DFT results

| Compound | Space group | Case | lab value | Method | Remark | Result |
|---|---|---|---|---|---|---|
| ordered Sr0.5Ca0.5HfO3 | No. 121 | - | - | r²SCAN+rVV10 | - | calculated Eg (direct) 4.791 eV |
| Pt3Co7Fe2 | No. 8 | at the lattice parameters of Fe2Co7Ni3 | - | GGA-PBEsol | - | net magnetization 1.33 Bohr magnetons per atom |
| Na2SrS2 | No. 139 | at the lattice parameters of SrAg2S2 | - | GGA-PBEsol | - | C33 127.5 GPa; C44 4.10 GPa; VRH Poisson's ratio 0.390 |
| GaNb4C2 | No. 166 | - | - | N12 | doubtful: it includes the strain energy of another functional's geometry | formation energy -0.60 eV/atom |
| ZnBaO2 | No. 152 | +1% axial strain in the [0001] direction | unstrained ZnBaO2 (hexagonal, distorted low-quartz type, P3121): a = 5.927 Å | HSE | - | unit cell dimension a 5.875 Å; c-axis lattice parameter 6.800 Å; density ρ 5.753 g/cm^3; average nearest-neighbor distance 2.113 Å; minimum first-shell distance around Zn 1.936 Å; longest Zn–X distance (X = first-shell neighbor) 2.034 Å |
| Pt3Ge | No. 194 | - | - | PET-OMat-S (machine-learned potential) | - | cell volume per atom 15.6 Å3/atom |
| cubic perovskite TiBaO3 | - | under biaxial strain of -1.6% in the (001) plane | - | GGA-PBEsol | doubtful | reciprocal of the direction-averaged inverse hole effective mass 1.138 mₑ |
| CrLi3H6 | No. 12 | - | - | GGA-PBEsol | - | cell volume per atom 8.0 Å3/atom |
| Ba2SbVN4 | No. 99 | - | - | PET-MAD-S 1.6 (machine-learned potential) | - | Voigt–Reuss–Hill shear modulus 48.08 GPa; Young's modulus (Voigt–Reuss–Hill average) 125.0 GPa; C11 166.9 GPa; C12 96.48 GPa; C13 64.06 GPa; C33 157.7 GPa |
| Al3Mo2 | No. 139 | - | - | HSE | - | D(E) averaged from about 0.2 eV below to about 0.2 eV above EF 0.306 states/eV per atom |
| BaAu3Ni2 | P6/mmm | - | - | PBEsol+SOC | - | D(E) averaged from about 0.2 eV below to about 0.2 eV above EF 0.630 states/eV per atom |
| Al4CoFe3 | No. 123 | under an applied pressure of 8 GPa | - | GGA-PBEsol | - | net magnetization 0.22 Bohr magnetons per atom |
| MnNiCa3O6 | No. 167 | under biaxial strain of -2.4% in the (11-20) plane | unstrained MnNiCa3O6 (R-3c): ordered moment = 2.2 μB (for Mn, neutron powder diffraction) | r²SCAN | not the ground state | maximum spin magnetic moment on a single atom 2.729 μ_B; median energy of optical transitions 7.070 eV; strain-induced change in total energy 13.06 meV/atom; mean in-plane stress σ∥ (positive = tensile) -7.622 GPa |
| XeF2 | No. 139 | +0.75% axial strain in the [001] direction | - | PET-MAD-S 1.6+D3(BJ) (machine-learned potential) | - | cell volume per atom 20.5 Å3/atom |
| Y6Si2PTe3 | No. 12 | under biaxial strain of +3% in the (001) plane | - | PET-OMat-S (machine-learned potential) | - | cell volume per atom 27.9 Å3/atom |
| PbGa4Zn3Sr2 | No. 115 | -0.8% axial strain in the [110] direction | - | PET-MAD-S 1.6 (machine-learned potential) | - | strain-induced change in total energy 0.312 meV/atom; σ_uniaxial (tensile > 0) -0.562 GPa |
| Cu4Sc3 | No. 139 | - | - | SevenNet-0 (machine-learned potential) | - | bulk modulus K 99 GPa |
| Nb4Mo2Si3Ge | Immm | - | - | HSE | - | D(E) averaged from about 0.4 eV below to about 0.4 eV above EF 0.477 states/eV per atom |
| Ni8Co2Ir | No. 12 | -3% axial strain in the [010] direction | - | BEEF-vdW | - | net magnetization 0.80 Bohr magnetons per atom |
| Ga4NiMn | No. 123 | - | - | r²SCAN | - | D(E) averaged from about 0.2 eV below to about 0.2 eV above EF 0.442 states/eV per atom; spin polarisation of the electronic states near the Fermi level -7.75 %; maximum spin magnetic moment on a single atom 3.425 μ_B |
| face-centered cubic Ar | - | - | refractive index = 1.29 (solid, at 488 nm, 60 K) | r²SCAN+D3(BJ) | - | onset energy of strong light absorption (abs. coeff. 10/μm) 10.20 eV; reflectivity at 589 nm 2.521 %; RI at 589 nm 1.377; k (589 nm) 0.000; RI at 193 nm 1.439; k (193 nm) 0.000 |
| Sb2CuTe4 | No. 156 | at the lattice parameters of Sb2AgTe4 | - | rev-vdW-DF2 | - | D(E) averaged from about 0.2 eV below to about 0.2 eV above EF 0.491 states/eV per atom |
| Sr2IrInO6 | C2/m | -0.75% biaxial strain in the (001) plane | - | HSE | - | maximum spin magnetic moment on a single atom 1.276 μ_B |
| HfCu2SSe2 | No. 12 | -2.4% axial strain in the [010] direction | - | MACE-MPA-0 (machine-learned potential) | - | cell volume per atom 20.6 Å3/atom |